Within r2SCAN, InZn2AuSb8 (P21) (temperature: 300) is found to have a r2SCAN Boltzmann-transport lattice thermal conductivity κ_l along the best-conducting direction at room temperature of 2.80 W/m·K, an isotope-pure κ_ph at room temperature, averaged over directions (BTE, r2SCAN) of 2.58 W/m·K, a 4-phonon to total scattering rate ratio for heat-carrying modes (phonon BTE, r2SCAN, 300 K) of 11.1 %, a phonon MFP at 50% of cumulative κ_L at room temperature from the Boltzmann transport equation with r2SCAN of 191.2 nm, a BTE-calculated LTC along the a axis at room temperature using r2SCAN of 2.65 W/m·K and a lattice thermal conductivity along the b axis at room temperature (BTE, r2SCAN) of 2.40 W/m·K. Within r2SCAN, ZrSiO4 (I41/amd) (temperature: 300, grain: 20) is found to have a r2SCAN Boltzmann-transport lattice thermal conductivity κ_l along the best-conducting direction at room temperature of 24.16 W/m·K, an isotope-pure κ_ph at room temperature, averaged over directions (BTE, r2SCAN) of 21.94 W/m·K, a 4-phonon to total scattering rate ratio for heat-carrying modes (phonon BTE, r2SCAN, 300 K) of 3.7 %, a phonon MFP at 50% of cumulative κ_L at room temperature from the Boltzmann transport equation with r2SCAN of 54.3 nm, a BTE-calculated LTC along the a axis at room temperature using r2SCAN of 20.19 W/m·K and a lattice thermal conductivity along the b axis at room temperature (BTE, r2SCAN) of 20.19 W/m·K. When it is measured, the thermal conductivity is 0.0401 W/(cm K) (zircon, single crystal, in the basal plane, 318.7 K, natural crystal with some impurity). zinc-blende AlAs (F-43m) (temperature: 300) was studied in r2SCAN, where its r2SCAN Boltzmann-transport lattice thermal conductivity κ_l along the best-conducting direction at room temperature equals 102.14 W/m·K, its isotope-pure κ_ph at room temperature, averaged over directions (BTE, r2SCAN) equals 102.14 W/m·K, its 4-phonon to total scattering rate ratio for heat-carrying modes (phonon BTE, r2SCAN, 300 K) equals 17.8 %, its phonon MFP at 50% of cumulative κ_L at room temperature from the Boltzmann transport equation with r2SCAN equals 413.7 nm, its BTE-calculated LTC along the a axis at room temperature using r2SCAN equals 102.14 W/m·K and its lattice thermal conductivity along the b axis at room temperature (BTE, r2SCAN) equals 102.14 W/m·K. Experiment gives it a thermal conductivity of 98 W/(m K) (300 K). Within r2SCAN+rVV10, V2O5 (Pnma) is found to have a r2SCAN Boltzmann-transport lattice thermal conductivity κ_l along the best-conducting direction at room temperature of 7.51 W/m·K. Within r2SCAN, Be31ZnO32 (I-4m2) (temperature: 300) is found to have a r2SCAN Boltzmann-transport lattice thermal conductivity κ_l along the best-conducting direction at room temperature of 110.44 W/m·K, an isotope-pure κ_ph at room temperature, averaged over directions (BTE, r2SCAN) of 90.55 W/m·K, a 4-phonon to total scattering rate ratio for heat-carrying modes (phonon BTE, r2SCAN, 300 K) of 3.2 %, a phonon MFP at 50% of cumulative κ_L at room temperature from the Boltzmann transport equation with r2SCAN of 63.0 nm, a BTE-calculated LTC along the a axis at room temperature using r2SCAN of 76.89 W/m·K and a lattice thermal conductivity along the b axis at room temperature (BTE, r2SCAN) of 76.89 W/m·K. Within r2SCAN, W3Mg2O8 (P63mc) (temperature: 300) is found to have a r2SCAN Boltzmann-transport lattice thermal conductivity κ_l along the best-conducting direction at room temperature of 24.13 W/m·K, an isotope-pure κ_ph at room temperature, averaged over directions (BTE, r2SCAN) of 20.14 W/m·K, a 4-phonon to total scattering rate ratio for heat-carrying modes (phonon BTE, r2SCAN, 300 K) of 1.9 %, a phonon MFP at 50% of cumulative κ_L at room temperature from the Boltzmann transport equation with r2SCAN of 102.3 nm, a BTE-calculated LTC along the a axis at room temperature using r2SCAN of 24.13 W/m·K and a lattice thermal conductivity along the b axis at room temperature (BTE, r2SCAN) of 24.13 W/m·K. GaZn2HgCu3SiTe8 (P222) was studied in r2SCAN, where its r2SCAN Boltzmann-transport lattice thermal conductivity κ_l along the best-conducting direction at room temperature equals 3.07 W/m·K, its isotope-pure κ_ph at room temperature, averaged over directions (BTE, r2SCAN) equals 2.98 W/m·K, its 4-phonon to total scattering rate ratio for heat-carrying modes (phonon BTE, r2SCAN, 300 K) equals 16.2 %, its phonon MFP at 50% of cumulative κ_L at room temperature from the Boltzmann transport equation with r2SCAN equals 85.1 nm, its BTE-calculated LTC along the a axis at room temperature using r2SCAN equals 3.07 W/m·K and its lattice thermal conductivity along the b axis at room temperature (BTE, r2SCAN) equals 3.06 W/m·K. Zn2OSe (I-42d) was studied in r2SCAN, where its r2SCAN Boltzmann-transport lattice thermal conductivity κ_l along the best-conducting direction at room temperature equals 12.27 W/m·K.